Calculated properties

Q: What does r²SCAN give for Li2HgSiO4 (I-42m)?
A: The formation energy is -2.13 eV per atom.

Task: estimate the HSE06 result for Cu2CdGeTe2S2 (C2).
Answer: formation energy -0.39 eV per atom

Task: estimate the r2SCAN+rVV10 result for delafossite AgScO2 (R-3m).
Answer: formation energy -2.53 eV per atom

Q: What does r²SCAN give for ZrTiCu (I4mm)?
A: The formation energy is -0.11 eV per atom.

Q: What does r²SCAN give for Sr6Ca7H26 (C2/m)?
A: The formation energy is -0.54 eV per atom.

Q: What does r²SCAN give for Ti2Sn3 (Cmce)?
A: The formation energy is -0.30 eV per atom.

Task: estimate the r²SCAN result for Li3Al(BO3)2 (P-1).
Answer: formation energy -2.68 eV per atom

Q: What does HSE06 give for SrV2O5 (Pmmn)?
A: The formation energy is -2.87 eV per atom.

Q: What does r²SCAN give for Ag3PS4 (silver thiophosphate) (Pmn21)?
A: The formation energy is -0.27 eV per atom.

Q: What does revTPSS give for Mn3GeC (R-3m)?
A: The formation energy is -0.15 eV per atom.

Q: What does r2SCAN+U give for CoAl3O6 (R3)?
A: The formation energy is -2.83 eV per atom.

Q: What does r²SCAN give for FeCo2B (Pnma)?
A: The formation energy is -0.18 eV per atom.

Task: estimate the r2SCAN+rVV10 result for BaLaF5 (P21/m).
Answer: formation energy -4.39 eV per atom

Q: What does GGA-PBEsol give for Ti3Tc2Sn (P-3m1)?
A: The formation energy is -0.49 eV per atom.

Task: estimate the r²SCAN result for MnNiRhIn (F-43m).
Answer: formation energy -0.37 eV per atom

Task: estimate the r²SCAN result for Pr3Rh2Sn2 (Pbcm).
Answer: formation energy -0.86 eV per atom

Q: What does r²SCAN give for Sc7Ni2Te2 (Imm2)?
A: The formation energy is -0.69 eV per atom.

Task: estimate the r2SCAN+rVV10 result for Cu2CdSiTe2S2 (C2).
Answer: formation energy -0.39 eV per atom

Task: estimate the r2SCAN+rVV10 result for BaO (barium oxide) (P63/mmc).
Answer: formation energy -2.76 eV per atom
In experiments on BaO (Fm-3m), the formation enthalpy is -558.2 kJ/mol (298 K).

Q: What does HSE06 give for wollastonite-type calcium metagermanate?
A: The formation energy is -2.40 eV per atom.
As measured, it has a formation enthalpy of -1280 kJ/mol (298 K, thermochemical tables).

Task: estimate the r2SCAN+D4 result for hexagonal GST.
Answer: formation energy -0.08 eV per atom
Measurements on it find a formation enthalpy of -96.16 kJ/mol, or -0.1107 eV/atom (layered tetradymite-like, 298 K, silver-saturated, extrapolated from 455-505 K, EMF of galvanic cells).

Q: What does r²SCAN give for Rb3BS3 (P21/c)?
A: The formation energy is -1.22 eV per atom.

Task: estimate the r²SCAN result for Mn2Fe3Al3 (Immm).
Answer: formation energy -0.19 eV per atom

Task: estimate the r²SCAN result for DyUN2 (R-3m).
Answer: formation energy -1.76 eV per atom

Task: estimate the r²SCAN result for MnCo7 (Fm-3m).
Answer: formation energy 0.00 eV per atom

Q: What does r2SCAN+rVV10 give for Mg2GeSiN4 (Pc)?
A: The formation energy is -1.10 eV per atom.

Task: estimate the r2SCAN+rVV10 result for tiemannite (mercury selenide).
Answer: formation energy -0.23 eV per atom
When HgSe (F-43m) is measured, the formation enthalpy is -58 kJ/mol, or -0.301 eV/atom (α, 298 K, average of high-temperature measurements, third law vapour pressure).

Q: What does r²SCAN give for Ba (barium) (Fm-3m)?
A: The formation energy is 0.03 eV per atom.

Task: estimate the r²SCAN result for CdPuO4 (Cmmm).
Answer: formation energy -2.22 eV per atom

Task: estimate the r²SCAN result for MnAl3 (Cmcm).
Answer: formation energy -0.15 eV per atom
When MnAl3 (phase not stated) is measured, the formation enthalpy is -15.3 kcal/mol (298 K).

Task: estimate the r²SCAN result for Hf2ReCo3 (P63/mmc).
Answer: formation energy -0.29 eV per atom

Task: estimate the r²SCAN result for ordered InAs0.25P0.75 (Amm2).
Answer: formation energy -0.38 eV per atom